[HSE06@PBE] TaMo2ReS8 (Pmm2): computed E_gap = 1.0 eV
[PBE0@PBE] Ag5PS4Cl2 (Amm2), +1.12% shear strain between [001] and [100]: computed E_gap = 3.3 eV [measured: unstrained Ag5PS4Cl2 (Amm2): band gap = 2.71 eV (powder, UV-vis-NIR diffuse reflectance)]
[HSE06@PBE] NbS2Cl2 (C2/m), -2.4% uniaxial strain along [001]: computed E_gap = 2.2 eV [measured: unstrained NbS2Cl2 (C2/m): band gap = 1.89 eV (single crystal, 298 K, indirect, optical absorption)]
[DFT (PBE)] ordered Ti0.75Zr0.25Si (Pmmm), +1.6% biaxial strain in the (010) plane: computed E_gap = 0.0 eV
[DFT-LDA] RuCu2 (I4/mmm): computed E_gap = 0.0 eV
[HSE06@PBE] CdS (P63mc): computed E_gap = 1.9 eV [measured: CdS (phase not stated): band gap = 2.4 eV (direct, bulk)]
[PBE0@PBE] SnGe7S2Se6 (Pm), -0.8% biaxial strain in the (001) plane: computed E_gap = 1.4 eV
[HSE06@PBE] SrSi2 (Pnma): computed E_gap = 1.0 eV [measured: SrSi2 (SrSi2 type, P4332): band gap = 0.04 eV (thermal gap from carrier density at 180-300 K, Hall carrier density)]
[DFT (PBEsol)] double perovskite LiBa2ReO6: computed E_gap = 2.0 eV
[HSE06 hybrid DFT] Ba2SrTi3O9 (P4mm): computed E_gap = 3.2 eV
[HSE06@PBE] ordered Si0.5Ge0.5O2 (I41md), +1% uniaxial strain along [001]: computed E_gap = 4.9 eV
[r²SCAN+D3(BJ)] NbF5 (I4/m): computed E_gap = 5.0 eV
[HSE06@PBE] Cs2ZnF4 (I4/mmm), at 2 GPa: computed E_gap = 7.2 eV
[PBE+rVV10L+U] Pb2BiNbO6 (P4/mmm): computed E_gap = 0.0 eV
[DFT (PBEsol)] LaAu (Cmcm), +6.75% shear strain between [100] and [001]: computed E_gap = 0.0 eV
[optB88-vdW] MnFe3 (P4/mmm): computed E_gap = 0.0 eV